First-principles data

DFT-PBE predicts that tetragonal InSc2GaN4 (I-4m2) has an orientationally averaged effective hole mass (harmonic average) of 0.820 m_0.
DFT-PBEsol predicts that orthorhombic Pd3Au3Sn2 (Pmm2) has a volume of 16.9 Å3/atom.
DFT-r2SCAN predicts that monoclinic V5O12 (C2) has a maximum local spin moment of 0.731 μ_B.
DFT-r2SCAN predicts that a sheet of GaSe (+4% biaxial strain in its plane) has an elastic strain energy of 27.43 meV per atom and a mean in-plane 2D stress (positive = tensile) of 3.384 N/m.
PET-OMat-S (machine-learned potential) gives rhombohedral In4Ga3N6As (R3m) a lowest Γ-point phonon frequency excluding acoustic modes (imaginary reported as negative) of 18.43 cm⁻¹.
PET-OMat-S (machine-learned potential) gives orthorhombic PtNiGeSi (Pmn2_1) (strained +2.25% in shear between [100] and [010]) an elastic strain energy of 1.507 meV per atom and a shear component of the stress tensor of 1.483 GPa.
WC predicts that hexagonal NbSiC2 (P6_3mc) has a density of electronic states g(E) within roughly 0.2 eV on either side of the Fermi level of 0.415 states/eV per atom.
MACE-MPA-0+D3(BJ) (machine-learned potential) gives trigonal InGa3Se2S2 (P3m1) ((10-10) plane strained biaxially by +1.2%) a volume of 25.4 Å3/atom.
DFT-PBEsol predicts that rhombohedral AgCu2Al2 (R3m) has a c-axis resistivity–mean free path product of 11.57 10⁻¹⁶ Ω m².
r2SCAN+D3(BJ) gives HfGeO4 (Cmmm) a CBM effective mass of 0.37 m_0.
non-SCC DFTB (tight binding) predicts that orthorhombic silica (Ima2) (uniaxially strained by +1.5% along [100], zero transverse strain) has an elastic strain energy of 1.172 meV per atom and a uniaxial stress (tension positive) of 1.535 GPa.
DFT-PBE gives rhombohedral Cu3TeS3Cl (R3m) (-2.4% biaxial strain in (10-10), no Poisson relaxation) a CBM effective mass of 0.61 m_0.
optB88-vdW gives tetragonal TiWO5 (I4mm) a computed Eg of 0.70 eV.
DFT-PBEsol gives orthorhombic strontium hafnate (Amm2) (pressure: 10 GPa) an enthalpy difference with respect to the R3m structure of 0.010 meV per atom.
SevenNet-0 (machine-learned potential) gives rhombohedral LaTaO2S2 (R-3m) (remark: without LO-TO splitting) a highest phonon wavenumber at q = 0 (without LO–TO splitting) of 649 cm⁻¹.
GW (G0W0@LDA) gives tetragonal perovskite barium titanate a computed Eg of 3.40 eV. Experimentally, it has a band gap of 3.3 eV (n-type).
DFT-r2SCAN gives simple cubic Ge (Pm-3m) a mass per unit volume of 6.279 g/cm3, an average nearest-neighbor distance ⟨dNN⟩ of 2.678 Å, an a-axis lattice constant of 2.678 Å and an average of the 6 shortest interatomic distances from the Ge site of 2.678 Å. In experiments on Ge (diamond cubic, Fd-3m), the density is 5.323 g/cm³ (293 K).
DFT-PBEsol gives cubic strontium titanate (Pm-3m) (remark: without LO-TO splitting) a highest phonon wavenumber at q = 0 (without LO–TO splitting) of 533 cm⁻¹. When it is measured, the highest zone-centre phonon is 544 cm⁻¹ (cubic perovskite, single crystal, 300 K, infrared ellipsometry).
DFT-r2SCAN predicts that Mo6TlS8 (R-3) has a volume of 19.5 Å3/atom.
SCAN gives tetragonal SrCaAl2O6 (P4/mmm) (pressure: 6 GPa) a density of electronic states g(E) within roughly 0.2 eV on either side of the Fermi level of 0.602 states/eV per atom.
DFT-r2SCAN predicts that hexagonal Zr3C2 (P6_3/mmc) has an E_f of -0.88 eV per atom.
MACE-MPA-0 (machine-learned potential) gives orthorhombic Li2TaNbO6 (Pmm2) an E_f of -2.70 eV per atom.
GFN1-xTB (tight binding) predicts that Ge3Si (C2/m) (+3% uniaxial strain along [001]) has a lowest Γ-point phonon frequency excluding acoustic modes (imaginary reported as negative) of 54.70 cm⁻¹.
SevenNet-l3i5 (machine-learned potential) predicts that CoPt (Pm-3m) has an E_f of 0.00 eV per atom. In experiments on CoPt (P4/mmm), the formation enthalpy is -25 kJ/mol (thermochemical compilation).
DFT-PBEsol gives rock-salt silver chloride (Fm-3m) (uniaxially strained by -0.75% along [110]) a static εr of 12.1. Measurements on unstrained AgCl (rock salt (B1), Fm-3m) find a static permittivity of 12.3 (at 1 MHz).
DFT-PBEsol predicts that monoclinic In2S2Se (Cc) ((001) plane strained biaxially by -1.5%) has an elastic strain energy of 4.872 meV per atom and an average of the two in-plane principal stresses (tension taken as positive) of -2.121 GPa.
DFT (LDA) gives rhombohedral PbSnSeTe (R3m) (-3.6% biaxial strain in (0001), no Poisson relaxation) an elastic strain energy of 30.61 meV per atom and an average of the two in-plane principal stresses (tension taken as positive) of -5.095 GPa.
LAK predicts that HfW3C2 (P63/mmc) has a density of electronic states g(E) within roughly 0.4 eV on either side of the Fermi level of 0.657 states/eV per atom.
DFT-PBE predicts that MoCo2Al (Fm-3m) (+1.5% uniaxial strain along [001]) has a net spin moment of 0.67 μB/atom.
DFT-PBEsol gives trigonal In2Al4N5P (P3m1) ((0001) plane strained biaxially by -1%) an a-axis lattice constant of 3.319 Å, a unit-cell edge length c of 16.70 Å, a mass per unit volume of 4.571 g/cm3, an average nearest-neighbor distance ⟨dNN⟩ of 1.953 Å, a shortest Al–X distance (X in the first shell) of 1.862 Å and a longest center-to-vertex distance in the Al coordination polyhedron of 1.996 Å.
DFT (LDA) gives diopside (calcium magnesium metasilicate) ((001) plane strained biaxially by -2%) a computed Eg of 5.41 eV.
SevenNet-l3i5 (machine-learned potential) predicts that tetragonal TiZrC2 (P4/nmm) has an E_f of -0.80 eV per atom.